First-principles data

ZnAg2Br4 (Fd-3m, No. 227) was studied in PBEsol, where its formation energy equals -0.50 eV/atom.
Within r2SCAN, Ca4GeN4 (P-43n) is found to have a density of 3.66 g/cm³, an energy above competing phases of 54 meV/atom and a cohesive energy of 4.42 eV/atom.
Within DD-r²SCANH with spin-orbit coupling, Ca2ScNbO6 (P21/c) is found to have an excess of the least direct gap over the band gap by DD-r2SCANH of 0.00 eV.
Within r²SCAN+rVV10, a (110)-oriented surface of RhLaP (I41md, No. 109) is found to have a work function of 3.48 eV.
Within r²SCAN+rVV10, ordered Mg0.5Zn0.5Se (P-4m2, No. 115) is found to have a density of 4.41 g/cm³ and a cohesive energy of 3.19 eV/atom.
Within r2SCAN, ordered Cs0.5Na1.5O (C2/m, No. 12) is found to have a magnetic moment of 0.00 μB/atom.
Within HSE06+D3, InGaSeS2 (Cmc21) is found to have a volume of 22.5 Å³/atom.
Y3SbAs2 (P-3m1, No. 164) was studied in r²SCAN+rVV10, where its density equals 5.72 g/cm³, its energy above competing phases equals 17 meV/atom, its cohesive energy equals 5.33 eV/atom and its states at Fermi level equals 0.11 per eV per atom.
Within r2SCAN, NiUAs2 (P4/nmm, No. 129) is found to have a mean altermagnetic splitting of 0.000 eV, a largest altermagnetic splitting of 0.00 eV and a spin polarisation of a current along its best direction of 0.0 %.
475 °C-annealed GaP with an AlP content of 5% and zinc doping of 10^18.4 cm⁻³ (growth conditions: 1000 °C, anion share 0.55, 10^−1 bar hydrogen) was studied in HSE (33% exact exchange) defect energies in mass action, where its log10 of the holes per cm³ equals 18.20.
Within r2SCAN, La2RbH2S2 (P-3m1, No. 164) is found to have a formation energy of -1.54 eV/atom.
Within rev-vdW-DF2, Ti2CaO4Cl2 (I4/mmm, No. 139) is found to have a density of 2.95 g/cm³ and an energy above competing phases of 184 meV/atom.
Within r²SCAN+rVV10, Ga3AuYb4 (Im-3m, No. 229) is found to have a volume of 22.2 Å³/atom.
Within r2SCAN, vacancy-ordered double perovskite cesium hafnium chloride is found to have a computed band gap of 4.66 eV. As measured, it has an optical gap of 5.6 eV (powder, photoluminescence excitation maximum of the intrinsic 375 nm emission).
the H–Si(O)–S–Si–Cl dimer (ε = +0.5%) was studied in PBE, where its strain and crowding energy equals 1.24 eV per dimer and its ionisation energy equals 5.47 eV.
Within r²SCAN+rVV10, Cd5MgAs2Cl6 (P-3m1, No. 164) is found to have a volume of 25.8 Å³/atom.
Within HSE (32% exact exchange) defect energies with charge neutrality, AlGaN with 32% Al content doped with 10^17.9 cm⁻³ of silicon and grown at 1050 °C under Δμ(N) = −1.1 eV is found to have a log10 of the free electrons per cm³ of 17.74, a log10 of the cation vacancies per cm³, bound ones included of 10.71 and a supersaturation of the donor of -0.200 eV.
Within PBE, La3Si (I4/mmm, No. 139) is found to have a formation energy of -0.24 eV/atom.
PrNiAs2 (P4/nmm) was studied in r2SCAN, where its volume equals 19.9 Å³/atom.
Within PySCF (B3LYP, small basis), Me2Ge(H)NMe2 at 200 °C is found to have a reaction energy on oxide of -0.54 eV, a log10 of the exposure that coats the hole, in Pa·s of 4.38 and a log10 of the slower surface's coated share of -10.4.
Within HSE (33% exact exchange) defect energies in mass action, Be-doped GaP (10^19.1 cm⁻³) grown at 900 °C with an anion share of 0.35 is found to have a log10 of the holes per cm³ of 18.98.
NiNa2O2 (Cmc21, No. 36) was studied in r2SCAN, where its magnetic moment equals 0.00 μB/atom.
Within our DFT code (r²SCAN), GaSb with 10% GaAs, doped with 10^20.23 cm⁻³ Be, grown at 480 °C with anion share 0.7 is found to have a log10 of the holes per cm³ of 20.23, an acceptor level of 0.0110 eV, a log10 of the compensating charge per cm³ of 13.28 and a supersaturation of -0.0557 eV.
Within r²SCAN+rVV10, PdBa (Cmcm, No. 63) is found to have a density of 6.80 g/cm³, an energy above competing phases of -5 meV/atom, a cohesive energy of 3.90 eV/atom and a states at Fermi level of 0.15 per eV per atom.